Computed values

Task: estimate the DFT (PBEsol) result for RuVSi in F-43m, cubic.
Answer: DOS within ~0.2 eV of EF 1.573 states/eV per atom, average vF 2.288 10⁵ m/s, arithmetic mean of the Voigt and Reuss shear moduli 39.28 GPa, modulus of elasticity (Hill average) 110.6 GPa, elastic tensor component C11 238.6 GPa and elastic tensor component C12 179.3 GPa

Task: estimate the DFT (PBEsol) result for CsCl-type PdBe.
Answer: DOS within ~0.2 eV of EF 0.401 states/eV per atom, average vF 6.019 10⁵ m/s, free-carrier plasma energy averaged over all directions 7.123 eV and product of resistivity and electron mean free path, averaged over directions 7.812 10⁻¹⁶ Ω m²

Q: What does rev-vdW-DF2 give for ZrNb2C3 in P-3m1, trigonal?
A: The DOS within ~0.2 eV of EF is 0.313 states/eV per atom.

Task: estimate the PW91 result for TiWAl6 in Cmmm.
Answer: DOS within ~0.2 eV of EF 0.241 states/eV per atom

Q: What does rSCAN give for PtAl2 in I4/mmm, tetragonal?
A: The DOS within ~0.2 eV of EF is 0.225 states/eV per atom and the average vF is 10.04 10⁵ m/s.

Task: estimate the DFT (PBEsol) result for Au.
Answer: DOS within ~0.2 eV of EF 0.284 states/eV per atom, average vF 13.38 10⁵ m/s, arithmetic mean of the Voigt and Reuss shear moduli 23.78 GPa, modulus of elasticity (Hill average) 68.25 GPa, elastic tensor component C11 193.0 GPa and elastic tensor component C12 166.5 GPa
Experimentally, it has a shear modulus of 28.5 GPa (fcc), a Young's modulus of 79 GPa (fcc), a C11 of 186 GPa (single crystal, 298 K, adiabatic) and a C12 of 169.7 GPa (single crystal, 0 K).

Task: estimate the DFT (LDA) result for shandite-type Pb2Ni3Se2 in R-3m, rhombohedral.
Answer: DOS within ~0.2 eV of EF 0.611 states/eV per atom

Task: estimate the DFT (LDA) result for GaAl2NSb2 in Cm.
Answer: DOS within ~0.2 eV of EF 0.115 states/eV per atom

Task: estimate the DFT (r2SCAN) result for rocksalt TaC ((001) plane strained biaxially by +1.6%, remaining dimensions unchanged).
Answer: DOS within ~0.2 eV of EF 0.315 states/eV per atom, average vF 9.725 10⁵ m/s, free-carrier plasma energy averaged over all directions 8.250 eV, intraband plasma frequency ωp (E ∥ ab) 8.225 eV, Drude ħω_p (c-axis component) 8.300 eV and product of resistivity and electron mean free path, averaged over directions 7.144 10⁻¹⁶ Ω m²
As measured, unstrained TaC (Fm-3m) has a plasma energy of 7.9 eV (fit to optical phase data).

Q: What does DFT (PBE) give for Mo2GeSi3 in P4mm?
A: The DOS within ~0.2 eV of EF is 0.107 states/eV per atom.

Q: What does LAK give for SnPd2Y in Fm-3m, cubic?
A: The DOS within ~0.2 eV of EF is 0.489 states/eV per atom and the average vF is 5.401 10⁵ m/s.

Q: What does DFT (PBE) give for L12 Pd3La?
A: The DOS within ~0.2 eV of EF is 0.257 states/eV per atom and the average vF is 7.260 10⁵ m/s.

Q: What does DFT (r2SCAN) give for D022 Al3V?
A: The DOS within ~0.2 eV of EF is 0.157 states/eV per atom and the average vF is 2.247 10⁵ m/s.

Q: What does DFT (r2SCAN) give for Al (biaxial ε∥ = +1.5%, (001) plane)?
A: The DOS within ~0.2 eV of EF is 0.359 states/eV per atom, the average vF is 15.46 10⁵ m/s, the free-carrier plasma energy averaged over all directions is 12.38 eV, the intraband plasma frequency ωp (E ∥ ab) is 12.48 eV, the Drude ħω_p (c-axis component) is 12.19 eV and the product of resistivity and electron mean free path, averaged over directions is 5.322 10⁻¹⁶ Ω m².
Measurements on unstrained Al (Fm-3m) find a plasma energy of 15.2 eV (from fit of measured dielectric function to free-electron model, optical), a plasma energy of 14.98 eV, a plasma energy of 12.5 eV (Drude fit to optical data) and a product of resistivity and mean free path of 7.6 10⁻¹⁶ Ω m² (single crystal, by Fuchs' model, residual resistivity against thickness).

Task: estimate the DFT (PBE) result for Ag (+3% [001]/[110] shear strain).
Answer: DOS within ~0.2 eV of EF 0.274 states/eV per atom, average vF 13.91 10⁵ m/s, free-carrier plasma energy averaged over all directions 8.972 eV, product of resistivity and electron mean free path, averaged over directions 8.729 10⁻¹⁶ Ω m² and shearing stress 0.650 GPa
When unstrained Ag (Fm-3m) is measured, the plasma energy is 8.81 eV.

Task: estimate the AM05 result for Pd (+1.12% [110]/[001] shear strain).
Answer: DOS within ~0.2 eV of EF 2.112 states/eV per atom, average vF 2.962 10⁵ m/s, free-carrier plasma energy averaged over all directions 7.511 eV, product of resistivity and electron mean free path, averaged over directions 3.999 10⁻¹⁶ Ω m², strain energy 0.426 meV/atom and shearing stress 0.876 GPa
In experiments on unstrained Pd (Fm-3m), the plasma energy is 5.67 eV (from infrared Drude fit, optical).

Q: What does DFT (PBEsol) give for CsCl-type MgLi?
A: The DOS within ~0.2 eV of EF is 0.413 states/eV per atom, the free-carrier plasma energy averaged over all directions is 7.031 eV and the product of resistivity and electron mean free path, averaged over directions is 9.741 10⁻¹⁶ Ω m².

Q: What does DFT (PBE) give for Al5RhMo2 in P4/mmm, tetragonal?
A: The DOS within ~0.2 eV of EF is 0.767 states/eV per atom.

Task: estimate the DFT (r2SCAN) result for AlCu2Ru in F-43m, cubic (remark: doubtful).
Answer: DOS within ~0.2 eV of EF 0.343 states/eV per atom

Task: estimate the DFT (PBEsol) result for Ni2LaB2C in I4/mmm, tetragonal.
Answer: DOS within ~0.2 eV of EF 0.373 states/eV per atom, free-carrier plasma energy averaged over all directions 4.671 eV, intraband plasma frequency ωp (E ∥ ab) 5.001 eV, Drude ħω_p (c-axis component) 3.931 eV, product of resistivity and electron mean free path, averaged over directions 11.77 10⁻¹⁶ Ω m² and in-plane ρ0 × λ (⊥ c) 9.945 10⁻¹⁶ Ω m²

Q: What does DFT (PBEsol) give for tetragonal ZrH2?
A: The DOS within ~0.2 eV of EF is 0.193 states/eV per atom, the average vF is 4.548 10⁵ m/s, the free-carrier plasma energy averaged over all directions is 3.732 eV, the intraband plasma frequency ωp (E ∥ ab) is 3.643 eV, the Drude ħω_p (c-axis component) is 3.906 eV and the product of resistivity and electron mean free path, averaged over directions is 19.39 10⁻¹⁶ Ω m².

Task: estimate the DFT (PBEsol) result for IrCu2Nb in P4/mmm, tetragonal.
Answer: DOS within ~0.2 eV of EF 0.954 states/eV per atom, average vF 3.436 10⁵ m/s, arithmetic mean of the Voigt and Reuss shear moduli 52.58 GPa, modulus of elasticity (Hill average) 146.0 GPa, elastic tensor component C11 295.4 GPa and elastic tensor component C12 232.5 GPa

Q: What does DFT (PBEsol) give for CrB-type NiB?
A: The DOS within ~0.2 eV of EF is 0.283 states/eV per atom, the average vF is 4.780 10⁵ m/s, the free-carrier plasma energy averaged over all directions is 4.906 eV and the product of resistivity and electron mean free path, averaged over directions is 11.07 10⁻¹⁶ Ω m².

Task: estimate the DFT (PBE) result for Ba2N in R-3m (at 2 GPa).
Answer: DOS within ~0.2 eV of EF 0.660 states/eV per atom and average vF 2.815 10⁵ m/s